Calculated properties

According to PBEsol, tetragonal Nb<sub>3</sub>P (space group I-42m) has a lattice constant a of 10.19 Å, a lattice constant c of 4.959 Å, a density of 7.990 g/cm³, a mean distance to the nearest neighbour of 2.558 Å, a shortest distance from P to its first shell of neighbours of 2.541 Å and a longest distance from P to its first shell of neighbours of 2.582 Å. In experiments on Nb3P (P42/n), the density is 7.875 g/cm³ (X-ray).
At the GFN1-xTB (tight binding) level, gallium arsenide (GaAs) ((110)-plane biaxial strain: -1%) (remark: without LO-TO splitting) shows a highest zone-center phonon of 222 cm⁻¹. In the lab, unstrained GaAs (F-43m) shows a highest zone-centre phonon of 268.2 cm⁻¹ (far-infrared ellipsometry).
According to HSE03, trigonal SnSi<sub>5</sub>C<sub>6</sub> (space group P3m1) ((10-10)-plane biaxial strain: -1.2%) has a calculated band gap of 1.2 eV.
At the PBEsol level, zinc-blende CdTe (space group F-43m) (-3% biaxial strain in the (001) plane, other dimensions held) shows a lowest optical phonon at the zone centre (negative if imaginary) of 156.8 cm⁻¹.